DFT results

## monoclinic Al2In2YN5 (space group Cm, monoclinic), -2% uniaxial strain along [010]
DFT (PBE) results
effective mass of electrons: 0.22 mₑ

## orthorhombic Sn2Ag3Li3 (space group Pmm2, orthorhombic)
SevenNet-0 (machine-learned potential) results
GH: 12.15 GPa
Hill Young's modulus EH: 33.59 GPa

## trigonal GaBP2 (space group P3m1, trigonal)
GLLB-SC results
effective mass of electrons: 0.32 mₑ

## Zr6AgGa2 (space group P-62m)
SevenNet-0 (machine-learned potential) results
volume per atom: 21.2 Å^3/atom

## orthorhombic YTaO4 (yttrium orthotantalate) (space group Cmmm, orthorhombic)
DFT (PBEsol) results
theoretical lowest direct bandgap: 2.475 eV
experiment: YTaO4 (C2/c): optical gap = 5.0 eV (single crystal, absorption edge from Tauc plots of polarized transmittance)

## trigonal VMoS2Se2 (space group P3m1, trigonal), -1.2% biaxial strain in the (0001) plane
PBE+D3(BJ) results
net spin moment: 0.13 μB/atom

## trigonal Sc2CS (space group P3m1, trigonal)
DFT (PBE) results
remark: doubtful
reciprocal of the direction-averaged inverse hole effective mass: 1.492 mₑ

## LaScO3 (space group C2/m), at 9 GPa
DFT-LDA results
remark: doubtful
reciprocal of the direction-averaged inverse hole effective mass: 2.343 mₑ

## rhombohedral RuBi2LaO6 (space group R3, rhombohedral)
PET-OMat-S (machine-learned potential) results
volume per atom: 15.4 Å^3/atom

## rutile tin(IV) oxide
DFT (PBE) results
B0: 152 GPa
experiment: bulk modulus = 212.31 GPa (rutile, 298 K, adiabatic, Hill average from single-crystal constants, ultrasonic pulse)

## hexagonal MoSSe (space group P-6m2, hexagonal)
HSE06@PBE results
theoretical energy band gap: 1.24 eV
experiment: MoSSe (P3m1): band gap = 1.96 eV (film, 1 layer, 13 K, scanning tunnelling spectroscopy)

## tetragonal InSc2YN4 (space group I4/mmm, tetragonal), +2.25% uniaxial strain along [100], other dimensions held
LAK results
theoretical energy band gap: 1.22 eV

## monoclinic cobalt monogermanide, -2.4% biaxial strain in the (001) plane
DFT (PBE) results
density of electronic states g(E) within roughly 0.2 eV on either side of the Fermi level: 0.530 states/eV per atom

## orthorhombic VIr3O8 (space group Cmmm, orthorhombic)
PET-OMat-S (machine-learned potential) results
GH: 97.06 GPa
Hill Young's modulus EH: 255.9 GPa
isotropic Poisson ratio (VRH): 0.318
longitudinal wave velocity of the polycrystalline aggregate: 6.144 km/s
S-wave velocity of the polycrystalline material: 3.174 km/s
elastic Debye temperature θD: 477.8 K

## tetragonal TaFeNaO4 (space group P4322, tetragonal)
PBE+U results
formation energy from the elements: -2.58 eV per atom

## Ga3B3N5As (space group Cm), +2.4% uniaxial strain along [100]
DFT (PBEsol) results
strain energy: 2.287 meV per atom
uniaxial stress σ (positive in tension): 2.943 GPa

## tetragonal Al2Ga3InP6 (space group P-4m2, tetragonal), -2% biaxial strain in the (110) plane
DFT (PBEsol) results
theoretical lowest direct bandgap: 1.142 eV

## orthorhombic ordered Cs0.5Na0.5Cl (space group Cmcm, orthorhombic)
PBE0@PBE results
theoretical lowest direct bandgap: 6.869 eV

## orthorhombic ordered Ta0.375Nb0.625N (space group Imm2, orthorhombic)
PET-OMAD-S (machine-learned potential) results
lowest zone-centre optic mode frequency (negative when imaginary): 106.0 cm-1

## tetragonal RhTa2 (space group I4/mcm, tetragonal)
PET-OMAD-S (machine-learned potential) results
GH: 54.62 GPa
Hill Young's modulus EH: 151.3 GPa
elastic tensor component C11: 304.5 GPa
elastic tensor component C12: 193.8 GPa
elastic tensor component C13: 154.2 GPa
elastic tensor component C33: 355.3 GPa

## tetragonal Bi2Mn2Ba (space group I4/mmm, tetragonal), on the lattice of BaMn2Sb2
revTPSS results
net spin moment: 0.00 μB/atom

## trigonal AlBN2 (space group P3m1, trigonal), +2.4% uniaxial strain along [0001], other dimensions held
DFT (PBEsol) results
static k value: 10.5

## trigonal NbTa2C3 (space group P-3m1, trigonal)
r²SCAN+D3(BJ) results
remark: doubtful
electronic DOS g(EF): 0.277 states/eV per atom

## cubic TiSiO4 (titanium orthosilicate) (space group F-43m, cubic)
DFT (PBE) results
lowest zone-centre optic mode frequency (negative when imaginary): 22.91 cm-1
average high-frequency dielectric constant: 2.600
directionally averaged long-wavelength refractive index: 1.612
Δn (ne − no): 0.000